Calculated properties

crystal & space group & system & theory & result & lab value \\
\hline
potassium indium chloride (KInCl4) & I41/a & - & DFT (PBEsol) & energy of formation -1.47 eV per atom & - \\
ordered Ba0.25Sr0.75O & Pm-3m & -1% biaxial strain in the (001) plane & rigid-ion Morse (force field) & energy relative to the unstrained cell 2.053 meV/atom; mean in-plane stress, positive in tension -1.874 GPa & - \\
B2 ruthenium monoaluminide & Pm-3m & -3% uniaxial strain along [111] & r2SCAN-L & volume 13.2 Å³ per atom & unstrained RuAl (Pm-3m): volume 13.39 Å³/atom (diffraction) \\
SnSi6C & P-42m & -2.4% biaxial strain in the (001) plane & MS2 & energy relative to the unstrained cell 14.06 meV/atom; mean in-plane stress, positive in tension -5.098 GPa & - \\